Formula	Symmetry	Case	Theory	Result	expt.
Sr₂CuFeN₂	P4₂/mnm	-	DFT (r2SCAN)	magnetization M 0.00 μB/atom	-
In2SbTe5	P-3m1	-	r2SCAN+rVV10	E_f -0.28 eV/atom	-
MnTcO₃	R3c	-	DFT (r2SCAN)	shear modulus μ 78 GPa; Young's modulus of elasticity 208 GPa	-
alpha-quartz GeO₂	-	-	a fit to the RPA's screening (on r2SCAN's bands)	screening wave vector 1.36 Å⁻¹	-
YAl3S6	P21/c	-	r2SCAN+rVV10	magnetization M 0.00 μB/atom	-
Y₂BiNiO₆	P1	-	r2SCAN+U+rVV10	E_f -2.53 eV/atom	-
ordered Sc₀.₂₅Ga₀.₇₅N	Pmn2₁	-	DFT (r2SCAN)	calculated smallest valence-to-conduction band separation at the same k-point 0.92 eV	-
NaSbO₃	Cmcm	-	DFT (r2SCAN)	magnetization M 0.00 μB/atom	-
CuMnTeO₆	Pna2₁	-	r2SCAN+U	volume per atom 10.4 A^3/atom	-
ScHgAl	F4̄3m	(111) slab	DFT (r2SCAN)	surface energy 1.10 J/m²	-
BaB₃C₂N	C2	-	DFT (r2SCAN)	volume per atom 13.3 A^3/atom	-
Rh₂GeS₅	C2	-	r2SCAN+rVV10	volume per atom 18.4 A^3/atom	-
FeTa₃N₆	C2/m	-	r2SCAN+rVV10	volumetric mass density 9.25 g cm⁻³; E_compound − E_competing phases 48 meV per atom; atomisation energy per atom 6.91 eV/atom; D(EF) 0.10 per eV per atom	-
Ni2NbO5	P-1	-	r2SCAN+U	largest site-resolved magnetic moment 1.68 μB; μ_0M_s 0.00 T; min(E_non-FM) − EFM -37 meV per magnetic atom	-
Rh₃PtIn₂Sb₂	P2/m	-	DFT (r2SCAN)	volumetric mass density 10.46 g cm⁻³; E_compound − E_competing phases 49 meV per atom; atomisation energy per atom 4.49 eV/atom; D(EF) 0.44 per eV per atom	-
YB₃O₆	C2	-	hybrid DFT (HSE06)	calculated energy band gap 6.87 eV	-
Y₂NbO₅	P2₁2₁2₁	-	DFT (r2SCAN)	volumetric mass density 5.41 g cm⁻³; E_compound − E_competing phases 92 meV per atom; atomisation energy per atom 7.05 eV/atom	-
Ga₂HfTaN₅	P6₃mc	-	DFT (r2SCAN)	volume per atom 12.2 A^3/atom	-
Pd₉Te	Cmmm	-	DFT (r2SCAN)	shear modulus μ 37 GPa; Young's modulus of elasticity 103 GPa	-
InRuO₃	P31c	-	r2SCAN+rVV10	volumetric mass density 7.58 g cm⁻³; E_compound − E_competing phases 149 meV per atom; atomisation energy per atom 4.94 eV/atom; D(EF) 0.06 per eV per atom	-
PaNiAg₄	Pmmn	-	DFT (r2SCAN)	volume per atom 17.9 A^3/atom	-
Pd₂S	I4̄2d	-	r2SCAN+rVV10	calculated energy band gap 0.00 eV	-
Mn₃Ir	I4/mmm	(116) slab	DFT (r2SCAN)	surface energy 2.02 J/m²	-
ZrSeS	P2₁/m	-	hybrid DFT (HSE06)	calculated smallest valence-to-conduction band separation at the same k-point 1.50 eV; bandgap calculated with spin–orbit coupling (SOC) 1.18 eV	ZrSeS (alloy, P-3m1): band gap = 1.32 eV (optical absorption)